Calculations on CrF2 [P2_1/c] with r2SCAN+rVV10 yield a formation energy of -2.71 eV/atom. Experiment gives CrF2 (P21/c) a formation enthalpy of -778 kJ/mol (298 K).

With RPBE, we obtain for defect chalcopyrite CdGa2S4 a formation energy of -0.67 eV/atom.

Calculations on Cu2SnS3 [Cc] with PBE+D3 yield a formation energy of -0.33 eV/atom. As measured, it has a formation enthalpy of -263.8 kJ/mol (powder, measured enthalpy of 2CuS + SnS reaction).

Calculations on SmCrO3 [Pnma] with HSE06+D3 yield a formation energy of -3.14 eV/atom.

With r2SCAN, corrected for spin-orbit coupling, we obtain for avicennite (Tl2O3) a formation energy of -0.74 eV/atom. In experiments on Tl2O3 (Ia-3), the formation enthalpy is -390 kJ/mol, or -0.809 eV/atom (298 K, Kubaschewski thermochemical tables).

Calculations on YNiC2 [Amm2] with PBE0 yield a formation energy of -0.39 eV/atom.

With DFT-r2SCAN, we obtain for EuIrGe3 [I4mm] a formation energy of -0.65 eV/atom.

Calculations on chalcopyrite AgGaSe2 [I-42d] with vdW-DF3-opt2 yield a formation energy of -0.40 eV/atom. As measured, it has a formation enthalpy of -239.4 kJ/mol (298 K, EMF).

Calculations on MnPd [Pm-3m] with revPBE+D3 yield a formation energy of -0.28 eV/atom.

Calculations on rock-salt EuO with vdW-DF2 yield a formation energy of -3.08 eV/atom. Measurements on it find a formation enthalpy of -607.92 kJ/mol (298 K).

Calculations on YNiAl2 [Cmcm] with r2SCANh yield a formation energy of -0.70 eV/atom.

Calculations on PrLuSe3 [Cmcm] with revPBE+D3 yield a formation energy of -1.91 eV/atom.

Calculations on AgBiP2S6 [P-1] with B3LYP (remark: it relaxed far from the starting structure) yield a formation energy of -0.29 eV/atom.

With LAK, we obtain for claudetite I (As2O3) a formation energy of -1.31 eV/atom. As measured, As2O3 (P21/c) has a formation enthalpy of -156.29 kcal/mol (monoclinic, 298 K).

Calculations on NdN [Fm-3m] with DFT-PBEsol yield a formation energy of -1.44 eV/atom. In the lab, NdN (Fm-3m) shows a formation enthalpy of -327 kJ/mol (rock salt).

Calculations on Th3P4-type Nd3Te4 with DFT-HSE06 yield a formation energy of -1.68 eV/atom.